{"formula": "ZnNi2Sc2", "sg": "Immm", "case": "-1.5% (010) biaxial strain", "xc": "PBEsol", "calculated E_gap [eV]": 0.0}
{"formula": "SnZrHf2S8", "sg": "P1", "xc": "evGW0@PBEsol", "calculated E_gap [eV]": 1.2}
{"formula": "Re2Mo2S7Se", "sg": "P3m1", "case": "under 2 GPa", "xc": "LDA", "calculated E_gap [eV]": 0.0}
{"formula": "TeO3", "sg": "R-3c", "case": "+4.5% shear strain between [1-100] and [11-20]", "xc": "TPSSh", "calculated E_gap [eV]": 2.4, "experiment": "unstrained TeO3 (VF3-type rhombohedral (phase I, beta-TeO3), R-3c): band gap = 3.25 eV (powder)"}
{"formula": "Mg3N2", "sg": "P63/mmc", "xc": "HSE12", "calculated E_gap [eV]": 2.9, "experiment": "Mg3N2 (anti-bixbyite, Ia-3): band gap = 2.8 eV"}
{"formula": "ZnCd2SSe2", "sg": "Cmc21", "xc": "HSE06", "calculated E_gap [eV]": 2.0}
{"formula": "Hf3Pb2CaO9", "sg": "Cmmm", "xc": "evGW@r²SCAN", "calculated E_gap [eV]": 3.9}
{"formula": "Ag3Cu3La2Sr", "sg": "P-62m", "case": "uniaxial strain ε = -1.6% along [11-20]", "xc": "TASK", "calculated E_gap [eV]": 0.0}
{"formula": "C10H18Br2N4Se2Sn", "sg": "P-1", "xc": "HSE12", "calculated E_gap [eV]": 4.7}
{"formula": "AlCo3Ti2", "sg": "P4/mmm", "case": "-2.25% (001) biaxial strain", "xc": "LDA", "calculated E_gap [eV]": 0.0}
{"formula": "NbLu2YO7", "sg": "Cmcm", "case": "keeping the LaLu2NbO7 lattice", "xc": "EV93", "calculated E_gap [eV]": 2.9}
{"formula": "Al4Co2Mn", "sg": "R-3m", "xc": "HSE06", "calculated E_gap [eV]": 0.0}
{"formula": "TaRuCoGa", "sg": "F-43m", "case": "-2% biaxial strain in the (111) plane", "xc": "HSE06", "calculated E_gap [eV]": 0.0}
{"formula": "GaAuZn2Se4", "sg": "Amm2", "xc": "LDA", "calculated E_gap [eV]": 0.0}
{"formula": "Na2BeGeP2", "sg": "P3m1", "xc": "r²SCAN", "calculated E_gap [eV]": 1.5}
{"formula": "InGaCl6", "sg": "C2", "case": "on the lattice of InAlCl6", "xc": "HSE06+D3", "calculated E_gap [eV]": 5.2}
{"formula": "HfTi4SiN2", "sg": "P-6m2", "xc": "HSE12s", "calculated E_gap [eV]": 0.0}
{"formula": "cinnabar HgTe", "case": "-3.6% strain along [0001], no Poisson relaxation", "xc": "HSE03", "calculated E_gap [eV]": 1.0, "experiment": "unstrained HgTe (F-43m): band gap = 0 eV (a semimetal, at an unstated temperature)"}
{"formula": "AlFeLa2O6", "sg": "C2/m", "xc": "mBJ", "calculated E_gap [eV]": 2.1}
{"formula": "UNaO3", "sg": "Pm-3m", "xc": "HSE06", "calculated E_gap [eV]": 3.4}
{"formula": "CuLu3SiSe7", "sg": "P63", "case": "keeping the La3CuSiSe7 lattice", "xc": "HSE06", "calculated E_gap [eV]": 2.8}
{"formula": "ScSeCl", "sg": "Pmmn", "xc": "HSE06+D3", "calculated E_gap [eV]": 2.4}
{"formula": "NiB2O4", "sg": "C2/c", "case": "up-up-down-down spin configuration", "xc": "PBE0-1/3", "calculated E_gap [eV]": 7.5}
{"formula": "AgLaO3", "sg": "Pm-3m", "case": "keeping the LaCuO3 lattice", "xc": "r²SCAN+rVV10", "calculated E_gap [eV]": 0.0}